r²SCAN+U gives Li₂MoP₂O₈ (Cc) a calculated least direct gap of 1.49 eV. HSE predicts that the europium tin oxide Eu₂SnO₄ (Pbam) has a calculated least direct gap of 0.26 eV. HSE predicts that the rubidium thallium tin bromide Rb₂Tl₂SnBr₆ (C2/m) has a calculated least direct gap of 3.26 eV, a calculated band gap with spin-orbit coupling of 2.96 eV and a calculated least direct gap with spin-orbit coupling of 3.02 eV. r²SCAN+rVV10 predicts that the potassium arsenide K₂As (R-3m) has a calculated least direct gap of 0.37 eV. HSE predicts that LiScCl4 (P2/m) has a calculated least direct gap of 4.52 eV and a calculated band gap with spin-orbit coupling of 4.50 eV. HSE gives Pb₄AtBr₇ (P3m1) a calculated least direct gap of 2.81 eV, a calculated band gap with spin-orbit coupling of 1.35 eV and a calculated least direct gap with spin-orbit coupling of 1.35 eV. HSE predicts that the rubidium sodium silver chloride RbNaAg₂Cl₄ (I222) has a calculated least direct gap of 3.79 eV and a calculated band gap with spin-orbit coupling of 2.83 eV. HSE gives BiMnIn2S6 (P-1) a calculated least direct gap of 0.93 eV and a calculated band gap with spin-orbit coupling of 0.72 eV. GW (G0W0@r²SCAN) gives SrCaO₄ (C2) a calculated least direct gap of 6.85 eV, a quasiparticle weight at valence top of 0.78, a quasiparticle weight at conduction bottom of 0.81, a calculated band gap with spin-orbit coupling of 6.31 eV and a calculated least direct gap with spin-orbit coupling of 6.85 eV. HSE predicts that Sr₃Se₂O₆I₂ (C2) has a calculated least direct gap of 5.31 eV, a calculated band gap with spin-orbit coupling of 5.02 eV and a calculated least direct gap with spin-orbit coupling of 5.15 eV. r²SCAN+rVV10 gives the potassium lithium magnesium chloride K₂LiMgCl₅ (Cmc2₁) a calculated least direct gap of 5.59 eV. r²SCAN+rVV10 predicts that C₁₄H₁₄Cl₂N₄O₄ (P2₁/c) has a calculated least direct gap of 2.11 eV. r²SCAN gives the calcium neodymium bismuth oxide Ca₂NdBiO₆ (R3) (remark: 4f levels left out) a calculated least direct gap of 2.88 eV, a calculated band gap with spin-orbit coupling of 2.63 eV and a calculated least direct gap with spin-orbit coupling of 2.89 eV. HSE gives the sodium cerium indium bromide NaCeIn₂Br₆ (R3) a calculated least direct gap of 4.19 eV. HSE gives PbTaF7 (P21/m) a calculated least direct gap of 6.96 eV, a calculated band gap with spin-orbit coupling of 6.34 eV and a calculated least direct gap with spin-orbit coupling of 6.63 eV. HSE gives CaC₈O₄F₄·4H₂O (P2₁/m) a calculated least direct gap of 4.63 eV and a calculated band gap with spin-orbit coupling of 4.56 eV. r²SCAN predicts that the barium palladium tin sulfide BaPd₂SnS₄ (C2) has a calculated least direct gap of 1.12 eV and a calculated band gap with spin-orbit coupling of 0.81 eV. HSE predicts that the yttrium silver sulfide YAgS₂ (Pnma) has a calculated least direct gap of 3.16 eV and a calculated band gap with spin-orbit coupling of 3.15 eV. HSE gives the neptunium oxide NpO₃ (I4/mcm) a calculated least direct gap of 3.41 eV. HSE predicts that MgCa₂TeO₆ (C2/m) has a calculated least direct gap of 5.16 eV, a calculated band gap with spin-orbit coupling of 5.03 eV and a calculated least direct gap with spin-orbit coupling of 5.16 eV. HSE predicts that the potassium barium tungsten oxide K₃Ba₂WO₆ (P-1) has a calculated least direct gap of 1.22 eV. HSE predicts that Se₂F (P1) has a calculated least direct gap of 1.71 eV and a calculated band gap with spin-orbit coupling of 1.13 eV. HSE predicts that Rb2Rh2USe6 (C2/m) has a calculated least direct gap of 1.71 eV. HSE gives stillwellite-type SrBPO₅ a calculated least direct gap of 7.43 eV and a calculated band gap with spin-orbit coupling of 7.43 eV. r²SCAN gives the vanadium cobalt antimonide V₄Co₅Sb₅ (I-4) a calculated least direct gap of 1.13 eV and a calculated band gap with spin-orbit coupling of 0.87 eV. HSE predicts that Bi₂Te₂S (R3m) has a calculated least direct gap of 1.32 eV, a calculated band gap with spin-orbit coupling of 0.10 eV and a calculated least direct gap with spin-orbit coupling of 0.15 eV. In the lab, Bi2Te2S (R-3m) shows a band gap of 0.22 eV (polycrystal, from the Seebeck coefficient against temperature). HSE predicts that the francium copper aluminum fluoride FrCuAlF₆ (Imma) has a calculated least direct gap of 4.68 eV and a calculated band gap with spin-orbit coupling of 4.64 eV. HSE gives the calcium aluminum phosphide Ca₃AlP₃ (P-1) a calculated least direct gap of 2.55 eV and a calculated band gap with spin-orbit coupling of 2.34 eV. HSE gives the barium neodymium molybdenum oxide Ba₂NdMoO₆ (P-1) (remark: 4f levels left out) a calculated least direct gap of 1.31 eV. HSE gives the lithium cadmium iron chloride Li₂CdFeCl₆ (P1) a calculated least direct gap of 3.79 eV. HSE gives β-Pb3(PO4)2 (R-3m) a calculated least direct gap of 4.78 eV, a calculated band gap with spin-orbit coupling of 4.14 eV and a calculated least direct gap with spin-orbit coupling of 4.33 eV. HSE predicts that AgPN₂ (I-42d) has a calculated least direct gap of 4.16 eV and a calculated band gap with spin-orbit coupling of 3.30 eV.